{"formula": "C2H8N2", "sg": "No. 14", "case": "P = 2 GPa", "lab value": "C2H8N2 (P21/c) at ambient pressure: volume 7.19 Å³/atom (296 K, diffraction)", "xc": "HSE06+D3", "volume [Å³/atom]": 6.3}
{"formula": "LaHBrI", "sg": "No. 164", "xc": "rev-vdW-DF2", "volume [Å³/atom]": 27.4}
{"formula": "Ga2B3N5", "sg": "Cm", "case": "-0.75% biaxial strain in the (010) plane", "xc": "PET-MAD-S 1.6 (machine-learned potential)", "volume [Å³/atom]": 7.7}
{"formula": "Rb2NiCl5", "sg": "No. 107", "xc": "DFT-HSE06", "volume [Å³/atom]": 30.9}
{"formula": "Ag3TlGa2Te6", "sg": "No. 82", "xc": "HSEsol", "volume [Å³/atom]": 31.0}
{"formula": "C14H14Cl2N2O4Pt", "sg": "No. 15", "lab value": "volume 10.99 Å³/atom (150 K, diffraction)", "xc": "PET-OMat-S+D3(BJ) (machine-learned potential)", "volume [Å³/atom]": 10.8}
{"formula": "HgGeSe", "sg": "P3m1", "xc": "rev-vdW-DF2", "volume [Å³/atom]": 25.7}
{"formula": "KIn3P2Te2", "sg": "No. 115", "xc": "SevenNet-l3i5 (machine-learned potential)", "volume [Å³/atom]": 34.9}
{"formula": "Cs2SiF6", "sg": "No. 225", "lab value": "volume 19.52 Å³/atom (diffraction)", "xc": "DFT-r2SCAN", "volume [Å³/atom]": 19.5}
{"formula": "FeTi2Si2", "sg": "No. 12", "xc": "DFT (LDA)", "volume [Å³/atom]": 13.4}
{"formula": "TiMo3N4", "sg": "No. 10", "case": "+1.5% isotropic strain within the (001) plane", "xc": "DFT-PBEsol", "volume [Å³/atom]": 9.9}
{"formula": "TiNiCu2", "sg": "P21/m", "case": "-0.5% biaxial strain in the (001) plane", "xc": "DFT-r2SCAN", "volume [Å³/atom]": 12.3}
{"formula": "AgNi3Al4", "sg": "No. 123", "xc": "DFT-r2SCAN", "volume [Å³/atom]": 12.8}
{"formula": "Pb2W2N5", "sg": "No. 12", "xc": "PET-OMAD-S (machine-learned potential)", "volume [Å³/atom]": 16.2}
{"formula": "Ti4RuFe3", "sg": "No. 139", "case": "I4/mmm-type order, 42% pairs of dissimilar atoms", "xc": "DFT-PBEsol", "volume [Å³/atom]": 12.8}
{"formula": "CdHgOTe", "sg": "No. 81", "case": "+1.5% isotropic strain within the (001) plane", "xc": "DFT-PBEsol", "volume [Å³/atom]": 24.1}
{"formula": "W2GePt3", "sg": "No. 8", "xc": "DFT-r2SCAN", "volume [Å³/atom]": 15.2}
{"formula": "AlB3As4", "sg": "No. 160", "case": "+3% [1-100] uniaxial strain", "xc": "DFT-HSE06", "volume [Å³/atom]": 16.0}
{"formula": "Zr2ScFe2Cu", "sg": "No. 107", "case": "+2.4% isotropic strain within the (110) plane", "xc": "DFT-r2SCAN", "volume [Å³/atom]": 16.6}
{"formula": "WC-type TaN", "case": "-3.6% isotropic strain within the (10-10) plane", "lab value": "unstrained TaN (P-6m2): volume 10.78 Å³/atom (diffraction)", "xc": "DFT-PBEsol", "volume [Å³/atom]": 10.1}
{"formula": "Lu2Si2O7", "sg": "C2/m", "case": "at 1.5 GPa", "lab value": "Lu2Si2O7 (C2/m) at ambient pressure: volume 12.51 Å³/atom (293 K, diffraction)", "xc": "r2SCAN+D3(BJ)-ATM", "volume [Å³/atom]": 12.4}
{"formula": "Hf2Ru2SiGe3", "sg": "Amm2", "xc": "DFT-HSE06", "volume [Å³/atom]": 15.9}
{"formula": "Ba9Ge4O", "sg": "I4/m", "case": "+1% uniaxial strain along [001]", "xc": "DFT-r2SCAN", "volume [Å³/atom]": 36.4}
{"formula": "Ta5Mn3", "sg": "No. 123", "xc": "DFT-r2SCAN", "volume [Å³/atom]": 15.2}